DFT results

Formula  Symmetry  Case  experiment  Method  Remark  Computed bandgap energy [eV]
Ti6CN2O3  C2/m  (100) surface, 19.1 Å film  -  r²SCAN  -  0.00
Sc3BiTe2  I4/mmm  (100) surface, 8.3 Å film  -  HSE06  -  0.00
YAuAgIn  Imm2  -  -  HSE06  -  0.00
Sm2O2S  P-3m1, #164  -  -  HSE06  doubtful  2.40
ZrTiO  P3m1, #156  -  -  HISS+SOC  -  0.00
ordered In0.5Ga0.5Se  Pmm2, #25  two-dimensional structure, number of layers: 1  -  HSE06+D3  -  2.45
PtNi4U  R3m, #160  -  -  HISS  -  0.00
ordered Sn1.5Ge2.5C (100)  Imm2, #44  film 7.7 angstroms in thickness  -  HSE06  -  0.00
NbVO4 (001)  I41/a, #88  film 10.1 angstroms in thickness  -  PBEsol  -  0.00
Sc6As2S (110)  C2/m, #12  film 14.1 angstroms in thickness  -  HSE06  -  0.00
face-centered cubic Zr (110)  -  film 11.0 angstroms in thickness  bulk Zr (P63/mmc): band gap 0 eV (a metal, no gap)  HISS  -  0.00
InSiO3 (11-20)  P-31m, #162  film 4.8 angstroms in thickness  -  HSE06  -  3.86
ordered PbS0.5Te0.5 (11-20)  R3m, #160  film 10.6 angstroms in thickness  -  HSE06  -  1.75
BiAgBa  P-6m2, #187  -  -  vdW-DF2  -  0.00
Cu4Pt3  R3, #146  -  -  optB88-vdW  -  0.00
Fe2LaSi (11-20)  R3m, #160  film 3.9 angstroms in thickness  -  mBEEF  -  0.00